1. W3MoSi8 in C2/m, at 2.5 GPa: revTPSS calculated band gap 0.00 eV
2. TeI (tellurium monoiodide), 2D sheet, isotropic in-plane strain of -0.75%: HSE06@PBE calculated band gap 1.50 eV
3. double perovskite Ba2ZnMoO6: HSE06 hybrid DFT calculated band gap 3.48 eV
4. Y2CO in R-3m, rhombohedral: TPSS calculated band gap 0.00 eV
5. rock-salt cesium bromide, under biaxial strain of -1.5% in the (001) plane: GGA-PBE calculated band gap 4.32 eV [experiment: unstrained CsBr (CsCl type, Pm-3m): band gap 7.3 eV (mostly low-temperature values)]
6. MoNb2CN2 in P-6m2: DFT-LDA calculated band gap 0.00 eV
7. SnC2O6 in C2, monoclinic: HSE06@PBE calculated band gap 4.63 eV
8. cubic lead zirconate in Pm-3m, cubic: HSEsol calculated band gap 3.39 eV
9. MgZn3O4 in P3m1, -3% uniaxial strain along [0001], other dimensions held: HSE06@PBE calculated band gap 3.00 eV [experiment: Mg0.25Zn0.75O (alloy, wurtzite, P63mc): band gap 3.8 eV (film, 300 K, optical absorption)]
10. LiBiCl4, 2D sheet: GGA-PBE calculated band gap 2.92 eV
11. wurtzite CdS in P63mc: GW (G0W0@PBEsol) calculated band gap 1.94 eV [experiment: band gap 2.42 eV (wurtzite, at Γ)]
12. MgZnO2 in P3m1, at 2.5 GPa: GW (G0W0@PBE) calculated band gap 3.47 eV [experiment: Mg0.5Zn0.5O (alloy): band gap 4.5 eV (film)]
13. Ti5SiN8 in I-4, tetragonal, ε_[100] = -1%, uniaxial: GGA-PBE calculated band gap 1.11 eV
14. Ag10Cu2Sn3Sb in Pm, -1.6% uniaxial strain along [010]: r2SCAN meta-GGA calculated band gap 0.00 eV
15. In3AlSb2As2 in R3m: GGA-PBE calculated band gap 0.00 eV
16. LiCH3O3 in Pna21, at 4 GPa: HSE06@PBE calculated band gap 7.10 eV